First-principles data

compound & symmetry & functional & atomic volume [Å^3/atom] & experiment \\
\hline
In6Ga2As7N & Pm & PET-MAD-S 1.6 (machine-learned potential) & 25.1 & - \\
In$_{4}$Al$_{2}$P$_{3}$As$_{3}$ & Cm, monoclinic & r2SCAN meta-GGA & 25.1 & - \\
alane & Fd$\bar{3}$m, cubic & DFT (PBE) & 11.6 & AlH3 (Pnnm): volume = 9.52 Å³/atom (293 K, diffraction) \\
RbKS3 & Cmc21 & PET-OMAD-S (machine-learned potential) & 27.5 & - \\